Calculated properties

1. Zn$_4$Ag$_4$Cu (I4/mmm): MACE-MPA-0 (machine-learned potential) (remark: without LO-TO splitting) highest zone-center phonon 160 cm⁻¹
2. BrI (Cmcm), (001) plane strained biaxially by -3%, remaining dimensions unchanged: revPBE0 computed band gap 2.92 eV
3. Ga$_3$InN$_2$As$_2$ (P3m1): HSE06 hybrid DFT computed band gap 0.00 eV
4. Ta$_2$CN (I4$_1$/amd): MACE-MPA-0 (machine-learned potential) energy relative to the P3m1 structure -364.3 meV/atom
5. wurtzite CdTe (P6$_3$mc), +3% [0001]/[11$\bar{2}$0] shear strain: GGA-PBEsol computed band gap 0.68 eV; vs expt.: CdTe (wurtzite, P63mc): band gap = 1.53 eV (nanostructure, micro-photoluminescence)
6. B2 InRh, uniaxial strain ε = +1.5% along [111]: r2SCAN meta-GGA density of states within about 0.2 eV of the Fermi level 0.587 states/eV per atom, mean Fermi velocity 3.911 10⁵ m/s, energy relative to the unstrained cell 2.127 meV/atom, uniaxial stress, positive in tension 2.849 GPa
7. ZnMg$_3$SeTe$_3$ (P3m1): MS2 electron effective mass 0.17 electron masses
8. Mo3Fe (Pm-3n): r2SCAN meta-GGA density of states within about 0.2 eV of the Fermi level 0.720 states/eV per atom, shear modulus (Hill average) 108.8 GPa, Young's modulus (Hill average) 283.0 GPa, elastic constant C11 483.4 GPa, elastic constant C12 112.5 GPa, elastic constant C44 74.98 GPa
9. Pb$_4$CuMnSc$_2$ (Amm2): SevenNet-l3i5 (machine-learned potential) shear modulus (Hill average) 14.98 GPa, Young's modulus (Hill average) 41.57 GPa, Poisson's ratio (Hill average) 0.387, longitudinal speed of sound in a polycrystal 2.919 km/s, transverse speed of sound in a polycrystal 1.252 km/s, elastic Debye temperature 149.1 K
10. InSnP (I4mm): DFT-LDA (remark: doubtful: it includes the strain energy of another functional's geometry) formation energy 0.11 eV per atom
11. Cu3SbS4 (P-43m), -3% biaxial strain in the (110) plane: r2SCAN meta-GGA (remark: doubtful: the cells may differ in a second way, such as a distortion that only some of them made, so their differences needn't come from the stated change) shortest distance from S to its first shell of neighbours 2.383 Å
12. N (P2$_1$), under 2 GPa pressure: rev-vdW-DF2 volume 16.1 Å³ per atom
13. Sn$_2$Zn$_3$Se$_5$ (I4/mmm): PET-OMat-S (machine-learned potential) volume 22.9 Å³ per atom
14. CdMgZn3O5 (P1), -2.4% uniaxial strain along [010]: PET-OMAD-S (machine-learned potential) volume 12.5 Å³ per atom
15. NiPt$_2$Zr (I4/mmm): HSE06 hybrid DFT bulk modulus 222 GPa
16. Ta$_2$CuO$_6$ (Cmmm): HSE06 hybrid DFT magnetic moment 0.11 μB per atom
17. hedenbergite (FeCaSi$_2$O$_6$), ferromagnetic: PBEsol+U largest spin moment on one atom 3.735 μB
18. CoV$_2$ (I4/mcm): PET-OMat-S (machine-learned potential) bulk modulus 203 GPa
19. post-perovskite MgGeO3 (Cmcm): r2SCAN meta-GGA volume 9.1 Å³ per atom; vs expt.: MgGeO3 (C2/c): volume = 10.88 Å³/atom (293 K, diffraction)
20. C7H4Br2Se (P21/m): HSE06+D3(BJ) volume 14.2 Å³ per atom
21. Au2InBi2 (P63/mmc): DFT-LDA density of states within about 0.2 eV of the Fermi level 0.368 states/eV per atom
22. HgZn$_5$Se$_3$Te$_3$ (P3m1), under 1 GPa pressure: r2SCAN meta-GGA change in volume -1.820 %
23. ZrGd$_3$O (P$\bar{4}$m2): HSE06 hybrid DFT computed band gap 0.00 eV
24. Ga$_2$In$_2$SeTe$_3$ (R3m), (0001) plane strained biaxially by -3.6%, remaining dimensions unchanged: N12 computed band gap 0.00 eV
25. Nb$_2$TiZr$_3$Ge$_4$ (Amm2): optB88-vdW density of states within about 0.2 eV of the Fermi level 0.482 states/eV per atom
26. AuSrP (I$\bar{4}$m2): GGA-PBEsol bulk modulus 75 GPa
27. HgAl2Te4 (P-42m): r2SCAN meta-GGA shear modulus (Hill average) 17.29 GPa, Young's modulus (Hill average) 44.37 GPa, elastic constant C11 51.58 GPa, elastic constant C12 34.73 GPa, elastic constant C13 22.92 GPa
28. CuIrRuNb (Pmmm): PET-OMAD-S (machine-learned potential) shear modulus (Hill average) 111.2 GPa, Young's modulus (Hill average) 289.7 GPa, Poisson's ratio (Hill average) 0.303, longitudinal speed of sound in a polycrystal 5.417 km/s, transverse speed of sound in a polycrystal 2.881 km/s, elastic Debye temperature 398.2 K
29. Bi$_2$Ba (C2/m): MACE-MPA-0 (machine-learned potential) volume 40.1 Å³ per atom
30. IrTaSi (Pnma): HSE12s density of states within about 0.4 eV of the Fermi level 0.182 states/eV per atom
31. Al$_3$HgIr$_4$ (P4/mmm): SCAN+rVV10 volume 14.0 Å³ per atom
32. Cd$_2$Cu$_2$Ba$_2$Te$_5$ (C2/m): r2SCAN+D3(BJ)-ATM volume 31.1 Å³ per atom